Calculated properties

Nb5Mo3C4 (Cm, monoclinic) by PET-MAD-S 1.6 (machine-learned potential) => shear modulus (Hill average) 95.05 GPa, Young's modulus (Hill average) 250.0 GPa, highest zone-centre vibration of the computed cell 640.8 cm⁻¹, energy of mixing from Mo2C and Nb2C in the P-3m1 structure -14.86 meV/atom, Poisson's ratio (Hill average) 0.315, longitudinal speed of sound in a polycrystal 6.551 km/s
TiZn2Si (P4/mmm) by HSE06 => elastic Debye temperature 500.3 K
NiPSe (P3m1, trigonal) by HSE06 (remark: doubtful: it includes the strain energy of another functional's geometry) => formation energy -0.14 eV per atom
ScLaPt2Al2 (P-3m1, trigonal) by LDA => formation energy -1.06 eV per atom
MoPt2 (Immm, orthorhombic), under uniaxial strain of -3% in the [010] direction by HSE06 => calculated band gap 0.00 eV
Mg5PdSn (P4/mmm) by r2SCAN => density of states within about 0.2 eV of the Fermi level 0.259 states/eV per atom
CdZn2S3 (Cc), at 8 GPa by r2SCAN => volume 19.5 Å³ per atom
GaAlBN3 (Imm2, orthorhombic) by MACE-MPA-0 (machine-learned potential) => lowest optical phonon at the zone centre (negative if imaginary) 192.0 cm⁻¹
In4AlSb4As (Imm2) by HSE06 => mean electron effective mass 0.03 electron masses
TiFeCo3Au (R3m, rhombohedral) by MACE-MPA-0 (machine-learned potential) => transverse speed of sound in a polycrystal 2.706 km/s, elastic Debye temperature 385.2 K
BaSnHgO2Cl2 (Cm, monoclinic) by PBEsol => lowest optical phonon at the zone centre (negative if imaginary) 55.05 cm⁻¹, mean electronic relative permittivity 4.622, long-wavelength refractive index (mean over directions) 2.150
TiMo3Ru4 (P-6m2, hexagonal) by PBEsol => density of states within about 0.2 eV of the Fermi level 1.101 states/eV per atom
burnt lime, under uniaxial strain of -0.8% in the [110] direction by PBEsol => static dielectric constant 15.2 [measured: unstrained CaO (Fm-3m): static permittivity = 11.1 (infrared dielectric response)]
Pt3Sn2Pb (R32) by HSE06 => formation energy -0.59 eV per atom
LuSeO3F (P21/m, monoclinic) by r2SCAN => formation energy -2.54 eV per atom
zirconium disulphide (C2/m, monoclinic) by r²SCAN+rVV10 => volume 23.1 Å³ per atom